Simulation summary

Calculations on CsSnTe₃ (cesium tin telluride) (P-1) with HSE06 yield a calculated band gap of 1.3 eV.
Calculations on Rb₂K₂CdP₂ (rubidium potassium cadmium phosphide) (R-3m) with PET-OMat-S (machine-learned potential) yield a compression modulus of 14 GPa.
With LDA, we obtain for In₄Ge₂TeS (I-4) a V/N of 29 Å3/atom.
Calculations on VSe2 (R-3m) with rev-vdW-DF2 yield a density of electronic states g(E) within roughly 0.4 eV on either side of the Fermi level of 0.688 states/eV per atom, an electron spin polarization in an energy window around EF of 14.45 % and a maximum local spin moment of 0.696 μB.
Calculations on BeZnSe2 (P-4m2) (+2% uniaxial strain along [001]) with r2SCAN yield a V/N of 20 Å3/atom.
Calculations on Cd₃HgSe₃Te (Cm) with SOGGA11 yield a formation energy per atom of -0.5 eV per atom.
With PBEsol, we obtain for ZrV₂GaN (zirconium vanadium gallium nitride) (Cmcm) a V/N of 13 Å3/atom.
With PBEsol, we obtain for MoPt₅ intermetallic (P-62m) (remark: doubtful) a ρ × λ parallel to the c axis of 14.58 10⁻¹⁶ Ω m².
With HSEsol, we obtain for MgScAg₂ intermetallic (Fm-3m) a calculated band gap of 0.0 eV.
Calculations on MgZn₂Cl₆ (magnesium zinc chloride) (C2/m) with HSE06+D3(BJ) yield a compression modulus of 27 GPa.
With GW (G0W0@r²SCAN), we obtain for Cd3Hg2S4Te (Imm2) (-1.5% biaxial strain in the (100) plane) a calculated smallest direct gap of 0.733 eV.
Calculations on YBiV2O8 (I-4m2) with OFR2 yield a V/N of 14 Å3/atom.
With PBEsol, we obtain for MoZnInF₆ (molybdenum zinc indium fluoride) (P312) a CBM effective mass of 0.91 m_0.
Calculations on BeMgCd₂Te₃Se (Cm) with PBEsol+D3 yield a hole effective mass (harmonic mean over directions) of 0.282 m_0.
Calculations on BaCrNiAs₂ (barium chromium nickel arsenide) (I-4m2) (+1.2% biaxial strain in the (100) plane) with r2SCAN (remark: doubtful) yield a cell parameter along the c axis of 13.38 Å, a mass density of 6.158 g/cm^3, a mean nearest-neighbor separation of 2.630 Å, a shortest As–X distance (X in the first shell) of 2.425 Å, a largest As–ligand distance in the first coordination shell of 2.444 Å and an εzz (z normal to the (100) plane) of -0.633 %.
Calculations on V₄ZnSnC₂ (vanadium zinc tin carbide) (P-6m2) with r2SCAN yield a mass density of 6.780 g/cm^3, a mean nearest-neighbor separation of 2.213 Å, an a of 2.995 Å, a cell parameter along the c axis of 12.98 Å and a Zn-site bond length averaged over the 12 nearest neighbours of 2.870 Å.
Calculations on MnRu₂Ga intermetallic (R-3m) with PBEsol yield an a of 4.184 Å, a cell parameter along the c axis of 10.22 Å, a mass density of 10.51 g/cm^3 and a mean nearest-neighbor separation of 2.555 Å.
With HSE06, we obtain for CdZn4Se5 (I-4m2) (on the lattice of MgZn4Se5) a calculated smallest direct gap of 2.148 eV. Measurements on Cd0.2Zn0.8Se (alloy, zincblende, F-43m) find a band gap of 2.37 eV (film, 300 K, spectroscopic ellipsometry).
With PET-OMat-S (machine-learned potential), we obtain for NiCu2Al (P4/mmm) a V/N of 12 Å3/atom.
With LDA, we obtain for Ti₄ZnCoN₂ (titanium zinc cobalt nitride) (Amm2) (+1.2% biaxial strain in the (010) plane) a density of electronic states g(E) within roughly 0.2 eV on either side of the Fermi level of 0.630 states/eV per atom.
Calculations on BaSrFe₄P₂As₂ (Amm2) with HSE06 yield a calculated band gap of 0.0 eV.
Calculations on AgZr₆Sn intermetallic (P-6m2) with PBEsol (remark: without LO-TO splitting) yield an ω_max(Γ) of 212 cm^-1.
Calculations on YRh intermetallic (P6₃/mmc) with HSE06 yield a formation energy per atom of -1.0 eV per atom. Experimentally, YRh (Pm-3m) has a formation enthalpy of -152 kJ/mol.
Calculations on KCu₂SbSe₄ (I-42m) with PET-OMat-S (machine-learned potential) yield an elastic stiffness coefficient c11 of 55.71 GPa, an elastic stiffness coefficient c12 of 45.72 GPa, an elastic stiffness coefficient c13 of 32.83 GPa, an elastic stiffness coefficient c33 of 30.89 GPa and an elastic stiffness coefficient c44 of -0.45 GPa.